HSE06 predicts that bismuth arsenate (BiAsO$_4$) (Pbcn) has a calculated E$_g$ (direct) of 4.329 eV.

HISS predicts that rock salt yttrium nitride (-1.5% axial strain in the [001] direction) has a calculated E$_g$ (direct) of 2.046 eV, a total energy per atom referenced to zero strain of 3.350 meV per atom and a tension-positive uniaxial stress of -5.073 GPa. Measurements on unstrained YN (Fm-3m) find a smallest direct gap of 1.45 eV (powder, optical absorption edge).